DFT (r2SCAN) run on SrMgPd2Zn (space group I-4m2) finished: volume = 20.8 Å³ per atom
DFT-PBEsol run on AuAgSn4 (space group Imma) finished: volume = 24.8 Å³ per atom
r²SCAN+D3(BJ) run on C10H12Sb2O4 (space group P-1) finished: volume = 11.6 Å³ per atom
DFT-PBEsol run on Hf2TiPd2Ni2Sb4 (space group Pm), at a pressure of 16 GPa finished: volume = 16.8 Å³ per atom
BEEF-vdW run on PbPtF6 (space group R-3m) finished: volume = 14.9 Å³ per atom
DFT-PBEsol run on Zr2CoPtCu2Sn2 (space group P-4m2) finished: volume = 16.2 Å³ per atom
hybrid DFT (HSE06) run on Sc4ZrN5 (space group I4/m) finished: volume = 11.4 Å³ per atom
PET-OMAD-S (machine-learned potential) run on MoGe2 (space group P6222), (0001)-plane biaxial strain: -0.75% finished: volume = 14.7 Å³ per atom [measured: unstrained MoGe2 (Pnma): volume = 15.65 Å³/atom (diffraction)]